Task: estimate the r2SCAN+rVV10 result for Ra4PtSe3 (P4/mmm) (remark: without LO-TO splitting).
Answer: highest Γ-point phonon frequency 136 1/cm

Task: estimate the DFT (r2SCAN) result for Ta2O5 (I4/mmm) (remark: without LO-TO splitting).
Answer: highest Γ-point phonon frequency 1040 1/cm

Task: estimate the r2SCAN+rVV10 result for CsPbPS$_4$ (Pnma) (remark: without LO-TO splitting).
Answer: highest Γ-point phonon frequency 570 1/cm

Q: What does r2SCAN+rVV10 give for Cs$_2$LiYCl$_6$ (P$\bar{3}$m1) (remark: without LO-TO splitting)?
A: The highest Γ-point phonon frequency is 384 1/cm.

Task: estimate the r2SCAN+rVV10 result for Te$_7$O$_{12}$F$_4$ (P1) (remark: without LO-TO splitting).
Answer: highest Γ-point phonon frequency 798 1/cm

Q: What does DFT (r2SCAN) give for NaRh$_2$NbO$_6$ (C2/m) (remark: without LO-TO splitting)?
A: The highest Γ-point phonon frequency is 626 1/cm.

Q: What does DFT (r2SCAN) give for BaNdO(BO3) (P-6m2) (remark: without LO-TO splitting)?
A: The highest Γ-point phonon frequency is 1297 1/cm.

Task: estimate the DFT (r2SCAN) result for Na$_2$MgSiS$_4$ (I$\bar{4}$) (remark: without LO-TO splitting).
Answer: highest Γ-point phonon frequency 517 1/cm

Task: estimate the DFT (r2SCAN) result for Mo$_3$Te$_2$O$_{15}$ (Cc) (remark: without LO-TO splitting).
Answer: highest Γ-point phonon frequency 1026 1/cm

Task: estimate the r2SCAN+rVV10 result for Cs2CdGe4 (Imm2) (remark: without LO-TO splitting).
Answer: highest Γ-point phonon frequency 272 1/cm

Task: estimate the r2SCAN+rVV10 result for Bi2InS4Cl (C2/m) (remark: without LO-TO splitting).
Answer: highest Γ-point phonon frequency 300 1/cm

Task: estimate the DFT (r2SCAN) result for CuBr (Fm-3m) (remark: without LO-TO splitting).
Answer: highest Γ-point phonon frequency 34 1/cm
In the lab, CuBr (F-43m) shows a highest zone-centre phonon of 135 cm⁻¹ (77 K, inelastic neutron scattering).

Task: estimate the DFT (r2SCAN) result for BaZnO$_2$ (P3$_1$21) (remark: without LO-TO splitting).
Answer: highest Γ-point phonon frequency 628 1/cm

Task: estimate the DFT (r2SCAN) result for KMgScTe$_3$ (Cmcm) (remark: without LO-TO splitting).
Answer: highest Γ-point phonon frequency 296 1/cm

Q: What does r2SCAN+rVV10 give for RbSbB$_6$O$_{12}$ (R$\bar{3}$) (remark: without LO-TO splitting)?
A: The highest Γ-point phonon frequency is 1513 1/cm.

Q: What does r2SCAN+D4 give for ZnAs2O3Cl2 (Pnma) (remark: without LO-TO splitting)?
A: The highest Γ-point phonon frequency is 859 1/cm.

Q: What does r2SCAN+rVV10 give for Rb$_2$LiCl$_3$ (P4/nmm) (remark: without LO-TO splitting)?
A: The highest Γ-point phonon frequency is 488 1/cm.

Task: estimate the DFT (r2SCAN) result for LiCaAlN$_2$ (P2$_1$/c) (remark: without LO-TO splitting).
Answer: highest Γ-point phonon frequency 706 1/cm

Task: estimate the DFT (r2SCAN) result for NaLiB$_{12}$C$_2$ (Pm) (remark: without LO-TO splitting).
Answer: highest Γ-point phonon frequency 1484 1/cm

Task: estimate the DFT (r2SCAN) result for CsRhS$_2$ (R$\bar{3}$m) (remark: without LO-TO splitting).
Answer: highest Γ-point phonon frequency 320 1/cm

Q: What does r2SCAN+rVV10 give for BeAlF$_5$ (Cmc2$_1$) (remark: without LO-TO splitting)?
A: The highest Γ-point phonon frequency is 866 1/cm.

Task: estimate the DFT (r2SCAN) result for rhombohedral Pb$_2$ScTaO$_6$ (remark: without LO-TO splitting).
Answer: highest Γ-point phonon frequency 818 1/cm
When Pb2ScTaO6 (Fm-3m) is measured, the highest zone-centre phonon is 830 cm⁻¹ (Raman scattering).

Q: What does r2SCAN+rVV10 give for KSnAs (P63mc) (remark: without LO-TO splitting)?
A: The highest Γ-point phonon frequency is 223 1/cm.

Q: What does r2SCAN+rVV10 give for SiOTe (Cmc2$_1$) (remark: without LO-TO splitting)?
A: The highest Γ-point phonon frequency is 1067 1/cm.